compound; symmetry; system; experiment; functional; remark; result
SrPt₃; #12; substitutional silver on the platinum site (Ag_Pt) (site 2 of 3), on 1 of 27 sublattice sites; -; SevenNet-0 (machine-learned potential); -; substitutional energy 0.08 eV
Na3Ba3AsSb2; P-62m; -; -; PBEsol; without LO-TO splitting; highest Γ-point phonon frequency 178 cm⁻¹
Mg₂Sc₂Cu; #139; -; -; PBEsol; doubtful: the average over energy may be far from the value at the Fermi level itself, and can even change the other way; density of states within about 0.4 eV of the Fermi energy 0.928 states/eV per atom
Zr8OsRu; P-1; -; -; PBEsol; -; cell volume per atom 20.0 Å³/atom
alpha-RuP₄; -; (010)-oriented surface, 7.0 Å thick; bulk RuP4 (r, CdP4 type, P21/c): band gap 0.38 eV (powder, 300 to 500 K, thermal gap, twice the resistivity activation energy, resistivity vs temperature); EV93; -; calculated band gap 0.18 eV
Fe₄Co₃PtNi₂; #38; (010)-oriented surface, 3.6 Å thick; -; HSE06; -; magnetization M 2.11 μB/atom
Co3Cu2; R-3m; -; -; MACE-MPA-0 (machine-learned potential); without LO-TO splitting; highest Γ-point phonon frequency 247 cm⁻¹
RuCo₃Ni₃; #160; (112̄0)-oriented surface, 3.8 Å thick; -; r²SCAN; doubtful; specific surface energy 2.45 J/m²
Ti₂Ag; #139; (100)-oriented surface, 4.4 Å thick; -; LDA; doubtful: it includes the strain energy of another functional's geometry; specific surface energy 2.17 J/m²
Cr₂₃C₆; #225; substitutional scandium on the chromium site (Sc_Cr) (12-fold site), on 1 of 23 sublattice sites; -; HSE06; -; substitutional energy -1.09 eV
Ti₈C₂N₃; #12; -; -; PET-OMAD-S (machine-learned potential); -; "polycrystalline shear modulus in the Voigt-Reuss-Hill approximation 109.2 GPa; Young's modulus (Voigt–Reuss–Hill average) 272.3 GPa; Poisson's ratio (Hill) 0.247; aggregate compressional wave velocity VP 8.094 km/s; polycrystalline shear wave velocity 4.694 km/s; Debye temperature ΘD from the average sound velocity 685.7 K"
Ti₃MnPt₁₂; #123; neutral titanium monovacancy (V_Ti) (site 1 of 2), 32-atom host supercell; -; r²SCAN; -; "density of states within about 0.4 eV of the Fermi energy 0.597 states/eV per atom; spin polarization ratio near the Fermi energy 6.57 %; total magnetic moment per cell 9.745 Bohr magnetons; highest spin moment of any atom 4.276 Bohr magnetons"
Zr₅Ru₄Cu; #123; -; -; r²SCAN; -; "lattice constant a 3.248 Å; lattice parameter c 16.42 Å; volumetric mass density 8.857 g/cm3; mean nearest-neighbour distance 2.821 Å; closest atom–atom distance 2.820 Å"
La₃Au₄Sn₂; #12; -; -; r2SCAN+SOC; -; density of states within about 0.2 eV of the Fermi energy 0.311 states/eV per atom
Ba₂Pt₄InSn; #164; neutral platinum monovacancy (V_Pt) (next to 3 In and 3 Pt), 32-atom host supercell; -; MVS; -; density of states within about 0.4 eV of the Fermi energy 0.457 states/eV per atom
CsK₂CdF₅; #71; -; -; HSE06; -; calculated band gap 6.35 eV
As2OS2; P1; sheet, 1 layer; -; HSE06+D3; -; energy of cleavage 0.20 J/m²
AuBe5-type UPt₅; -; -; a = 7.421 Å (AuBe5 type); PBEsol; -; "lattice constant a 7.383 Å; volumetric mass density 20.02 g/cm3; mean nearest-neighbour distance 2.756 Å; average distance between Pt and its 6 nearest neighbours 2.700 Å"
Hf₅Zn; #65; (010)-oriented surface, 19.4 Å thick; -; r²SCAN; -; calculated band gap 0.00 eV
Hf2Ge; I4/mcm; (100) surface, 6.5 Å film; bulk Hf2Ge (I4/mcm): band gap 0 eV (metallic, no gap); r²SCAN; -; calculated band gap 0.00 eV
anticotunnite Li₂O; -; substitutional silicon on the lithium site (Si_Li) (4-fold site), on 1 of 32 sublattice sites; -; LDA; doubtful: it includes the strain energy of another functional's geometry; substitutional energy 4.46 eV
Sr₄Bi₂O; #107; (100)-oriented surface, 7.5 Å thick; -; r²SCAN; -; specific surface energy 0.81 J/m²
MnAl; Pmma; -; MnAl (τ, P4/mmm): ordered moment 1.94 μB (for Mn); PBEsol; -; "density of states within about 0.4 eV of the Fermi energy 0.662 states/eV per atom; spin polarization ratio near the Fermi energy -32.20 %; highest spin moment of any atom 2.293 Bohr magnetons"
Sr5Pb3F; Fmmm; O substituting for F, 1 in 4; -; HSE06; -; substitutional energy 1.30 eV